DFT results

PBE+U gives Mn6O5F7 (No. 5) a magnetic moment of 1.39 μB per atom. DFT-LDA predicts that Fe4Co (No. 69) (uniaxially strained by +2% along [010]) has a magnetic moment of 2.39 μB per atom. DFT (PBE) gives AlRhCo2 (No. 166) (using the IrRhCo2 cell parameters) a magnetic moment of 0.70 μB per atom. PBE+U gives GdCu8As2P3 (No. 59) a magnetic moment of 0.50 μB per atom. DFT (PBE) gives L12 FePt3 (remark: not the ground state) a magnetic moment of 1.09 μB per atom. Experiment gives Fe0.25Pt0.75 (alloy, Fm-3m) a saturation moment per atom of 0.94 μB (4.2 K, magnetization). DFT (PBE) predicts that AuAgCo2In2 (No. 187) (remark: not the ground state) has a magnetic moment of 0.45 μB per atom. DFT (PBE) gives ScCo2Ge2 (No. 57) a magnetic moment of 0.00 μB per atom. HSE06 hybrid DFT predicts that SrPbNd4O8 (No. 38) has a magnetic moment of 0.86 μB per atom. DFT-LDA gives LiMn2S4 (No. 227) a magnetic moment of 0.71 μB per atom. WC gives MnHfSi (No. 194) (using the BeHfSi cell parameters) a magnetic moment of 0.00 μB per atom. DFT (PBEsol) gives PdCo2IrGe2 (No. 187) a magnetic moment of 0.39 μB per atom. DFT (PBEsol) gives Ba2TiVS6 (No. 164) (+2% (0001) biaxial strain) a magnetic moment of 0.02 μB per atom. r2SCAN meta-GGA gives CsKMoF6 (No. 216) a magnetic moment of 0.22 μB per atom. DFT (PBE) predicts that La3FeAl2O9 (No. 123) (at 4 GPa) (remark: doubtful: the k-mesh, or the interpolation on it, may be too coarse) has a magnetic moment of 0.16 μB per atom. r2SCAN+D4 gives EuTe (Fm-3m) (+2% uniaxial strain along [111]) a magnetic moment of 3.50 μB per atom. DFT (PBEsol) gives CoCu (No. 187) a magnetic moment of 0.82 μB per atom. DFT (PBEsol) gives BaMn2As2 (barium manganese arsenide) (No. 139) (biaxially strained by +3% in the (110) plane, cell otherwise fixed) a magnetic moment of 0.00 μB per atom. DFT (PBE) predicts that FeCo2Ni (No. 166) has a magnetic moment of 1.60 μB per atom. DFT (PBEsol) predicts that Fe5Co3Ni2 (Cmmm) (+2% biaxial strain in the (001) plane, other dimensions held) has a magnetic moment of 1.89 μB per atom. RPBE predicts that TiNiAl2 (No. 225) (at 4.5 GPa) (remark: doubtful) has a magnetic moment of 0.32 μB per atom. DFT (PBE) predicts that MnRuIrSn7 (No. 42) has a magnetic moment of 0.00 μB per atom. DFT (PBEsol) predicts that CaRuO2S (No. 123) (remark: doubtful) has a magnetic moment of 0.00 μB per atom. DFT-LDA predicts that K2MnCoF6 (No. 123) (remark: not the ground state) has a magnetic moment of 0.77 μB per atom. DFT-LDA predicts that Sb2RuAlO6 (No. 12) has a magnetic moment of 0.00 μB per atom. DFT (PBE) gives shandite Co3Sn2S2 (-1% (0001) biaxial strain) a magnetic moment of 0.14 μB per atom. In experiments on unstrained Co3Sn2S2 (shandite, R-3m), the saturation moment per atom is 0.1329 μB (magnetometry). DFT (PBE) gives Heusler MnRu2Si (No. 225) (biaxially strained by +3% in the (001) plane, cell otherwise fixed) a magnetic moment of 0.75 μB per atom. r2SCAN meta-GGA gives Re3Fe3Pt2 (Amm2) a magnetic moment of 0.85 μB per atom. DFT-LDA predicts that LaFeTe3 (No. 221) has a magnetic moment of 0.40 μB per atom. r2SCAN+rVV10 gives B2 CoFe a magnetic moment of 2.40 μB per atom. Measurements on it find a saturation moment per atom of 2.4 μB (nearly complete atomic order). revPBE predicts that CrMnO4 (Cmmm) has a magnetic moment of 0.16 μB per atom. In the lab, Mn0.5Cr0.5O2 (alloy, orthorhombically distorted rutile, CaCl2 type, Pnnm) shows a saturation moment per atom of 0.107 μB. WC gives Mn2CoPtNi12 (No. 139) a magnetic moment of 0.96 μB per atom. rSCAN predicts that Cr2PAs (No. 187) (at 6 GPa) has a magnetic moment of 1.26 μB per atom.